Calculated properties

When LuCaNaH6 (P-6, #174) (biaxial ε_∥ = -1.5%, (0001) plane) is calculated with PBEsol (remark: without LO-TO splitting), the highest zone-center phonon is 1239 cm-1.
When PdSrH4 (Immm, #71) is calculated with vdW-DF2, the calculated band gap is 1.9 eV.
When Pt2W3Mo3 (C2, #5) is calculated with optB88-vdW, the density of states within about 0.4 eV of the Fermi level is 0.808 states/eV per atom.
We ran MACE-MPA-0 (machine-learned potential) on RuSi (Pnma) (on the lattice of NiSi) and found that its lowest optical phonon at the zone centre (negative if imaginary) is 148.7 cm⁻¹.
We ran r2SCAN-L on AgSnSb (P4/nmm, #129) (remark: doubtful: it includes the strain energy of another functional's geometry) and found that its formation energy is 0.1 eV/atom.
When Cu3Sn (I4/mmm) is calculated with r2SCAN, the lowest optical phonon at the zone centre (negative if imaginary) is 101.2 cm⁻¹.
When Al2Pd4TiHf (P-6m2, #187) is calculated with PBEsol, the volume is 16 Å³/atom.
Experimentally, Tl3SbS3 (R3m) has a thermal conductivity of 0.42 W/(m K) (300 K). We ran r2SCAN on Tl3SbS3 (R3m, #160) and found that its lowest optical phonon at the zone centre (negative if imaginary) is 30.56 cm⁻¹, its mean lattice thermal conductivity at 300 K is 0.327 W/(m K), its lattice thermal conductivity across the c axis at 300 K is 0.341 W/(m K), its lattice thermal conductivity along the c axis at 300 K is 0.299 W/(m K) and its mean lattice thermal conductivity at 300 K with a single isotope of each element is 0.327 W/(m K).
We ran r2SCAN on VZnF6 (P312, #149) and found that its magnetic moment is 0.1 μB/atom.
When Ir4P4Te3S (R3, #146) (biaxial ε_∥ = +1.5%, (0001) plane) is calculated with PBEsol, the volume is 18 Å³/atom.
When Au3AgBr3I (Cm, #8) is calculated with PBEsol (remark: without LO-TO splitting), the highest zone-center phonon is 229 cm-1.
When Al3CuNiPt (P4mm, #99) is calculated with r2SCAN-L, the volume is 13 Å³/atom.
We ran OFR2 on MnCo4Fe (P6/mmm, #191) (-1.2% [0001] uniaxial strain) (remark: doubtful) and found that its magnetic moment is 0.7 μB/atom.
When PdPtSb2 (P-3m1) is calculated with r2SCAN, the resistivity at 300 K is 19 μΩ cm.
When Hf2NbAs (P4/mmm) is calculated with r2SCAN, the formation energy is -0.5 eV/atom.
When Ge5Si3 (Cm, #8) (+2% biaxial strain parallel to (010), zero out-of-plane strain) is calculated with r2SCAN, the lowest optical phonon at the zone centre (negative if imaginary) is 78.11 cm⁻¹.